First-principles data

At the PBEsol level, a neutral vacant Be site in BeTiCTe (R3m, #160) (28-atom cell) shows an avg. 1NN radial relaxation around the defect (+ outward, − inward) of 0.346 angstrom and a largest displacement of a host atom of 2.129 angstrom. According to MACE-MPA-0 (machine-learned potential), ilmenite-type LN (R-3, #148) has a volume per atom of 11.7 Å3/atom. In experiments on it, the volume is 11.26 Å³/atom (diffraction).